Computed values

formula; space group; system; theory; remark; result; experimental value
CrCo5; Cmmm; on the lattice of CrRh5; PBEsol; -; "density of states within about 0.2 eV of the Fermi level 1.735 states/eV per atom; spin polarisation near the Fermi level -6.75 %; largest spin moment on one atom 1.939 μB"; -
Ir₂Pt₃; R3̄m, no. 166; -; PBEsol; -; density of states within about 0.2 eV of the Fermi level 1.264 states/eV per atom; -
PbSnS₃; Cmcm, no. 63; -; HSE12+SOC; -; electron effective mass 0.47 electron masses; -
LaKSeTe; R3m, no. 160; -; PET-OMat-S (machine-learned potential); without LO-TO splitting; highest zone-center phonon 153 cm⁻¹; -
Au5Cu3; P4/mmm; -; PBEsol; without LO-TO splitting; highest zone-center phonon 203 cm⁻¹; -
URuAl₅; P4/mmm, no. 123; -; MACE-MPA-0 (machine-learned potential); not the ground state; lowest optical phonon at the zone centre (negative if imaginary) 126.6 cm⁻¹; -
CS₂; Cmce, no. 64; -; HSE06+D3; -; volume 30 Å³ per atom; -
Hg₅Sn₃; P4/mmm, no. 123; -; r²SCAN; doubtful; density of states within about 0.2 eV of the Fermi level 0.400 states/eV per atom; -
Ruddlesden-Popper Ba₂ZrO₄; -; applied [001]–[100] shear of +1.5%; GLLB-SC; doubtful; hole mass (harmonic mean over directions) 1.705 m_e; -
C20H8N2S4; P21/c; -; HSE06+D3; -; theoretical smallest direct gap 2.667 eV; -
Pt₆Al₈Si; R3̄, no. 148; cell parameters taken from Pt₆Ga₈Si; r²SCAN; -; "mean distance to the nearest neighbour 2.544 Å; mean distance from the Al site to its first shell of neighbours 2.788 Å"; -
Ca₅PdCd₄; P4/mmm, no. 123; -; HSE06; doubtful: it includes the strain energy of another functional's geometry; formation energy -0.4 eV per atom; -
ZrNbCN; Pmma, no. 51; (001) biaxial strain, ε = +1%; HSE06; -; theoretical band gap 0.0 eV; -
Fe8Ag; I4/mmm; no spin; PBEsol; -; "density of states within about 0.2 eV of the Fermi level 1.483 states/eV per atom; energy relative to the ferromagnetic start 91.40 meV per Fe atom"; -
La3Te4; I-43d; +1% uniaxial strain along [110]; r²SCAN; -; volume 33 Å³ per atom; unstrained La3Te4 (I-43d): volume 31.79 Å³/atom (diffraction)
TeS₂; P4₁2₁2, no. 92; -; r²SCAN; -; theoretical smallest direct gap 1.393 eV; -
AgGaS₂; R3̄m, no. 166; -; HSE06; -; theoretical band gap 0.8 eV; AgGaS2 (I-42d): band gap 2.73 eV
ZrTaSi; P6̄2m, no. 189; -; SevenNet-l3i5 (machine-learned potential); -; "shear modulus (Hill average) 46.08 GPa; Young's modulus (Hill average) 125.6 GPa; elastic constant C11 227.5 GPa; elastic constant C12 127.7 GPa; elastic constant C13 129.6 GPa; elastic constant C33 168.3 GPa"; -
La₄Y₂Ge₃Se₃; P1̄, no. 2; -; HISS; -; density of states within about 0.4 eV of the Fermi level 0.179 states/eV per atom; -
AgGaP₂Se₆; P3̄1c, no. 163; (0001) biaxial strain, ε = +1%; r2SCAN+D3(BJ); -; electron effective mass 0.21 electron masses; -
BaSbAs; P2₁/m, no. 11; uniaxial [001] strain of +1%; r²SCAN; -; "energy relative to the unstrained cell 0.462 meV/atom; uniaxial stress, positive in tension 0.486 GPa"; -
Nb₆Co₅Cu; Immm, no. 71; -; BEEF-vdW; -; "density of states within about 0.4 eV of the Fermi level 0.903 states/eV per atom; spin polarisation near the Fermi level 9.19 %; largest spin moment on one atom 1.406 μB"; -
A15 Mo₃Si; -; (001) biaxial strain, ε = -1.5%; r²SCAN; -; theoretical band gap 0.0 eV; unstrained Mo3Si (Pm-3n): band gap 0 eV (a metal, no gap)
Gd₂CN₂O₂; P3̄m1, no. 164; -; PBEsol; -; formation energy -2.2 eV per atom; -
Cd3ZnSTe3; R3m; -; PBEsol; -; extinction coefficient at 193 nm 2.289; -
SnPbSi₄CGe₅; R3, no. 146; (0001) biaxial strain, ε = +2.4%; PBEsol; -; volume 22 Å³ per atom; -
LaZnPO; R-3m; -; HSE06; -; theoretical band gap 2.0 eV; "LaZnPO (phase not stated): optical gap 1.7 eV (direct allowed; weak absorption tail below 3 eV, assigned with bulk data and calculations, optical absorption)"
Re₃Fe₃Ga₂; Pmmm, no. 47; -; PBEsol+DMFT; -; "largest lasting moment of a d shell in the paramagnet 2.082 μB; largest instantaneous moment of a d shell 2.464 μB"; -
PbMgZnSe₃; P3m1, no. 156; -; PBEsol; -; theoretical smallest direct gap 1.403 eV; -
HfTi3N2; Imma; on the lattice of Ti3VN2; v2-sregTM; -; density of states within about 0.4 eV of the Fermi level 0.436 states/eV per atom; -
PtNi₇; P6̄m2, no. 187; (0001) in-plane biaxial strain of +2.4%, no out-of-plane cell relaxation; r²SCAN; -; "density of states within about 0.2 eV of the Fermi level 1.436 states/eV per atom; spin polarisation near the Fermi level -78.55 %; largest spin moment on one atom 0.866 μB; mean in-plane stress, positive in tension 10.34 GPa"; -
Ag2AsOF5; Imm2; +2% biaxial strain in the (001) plane, other dimensions held; PBEsol; -; theoretical band gap 1.2 eV; -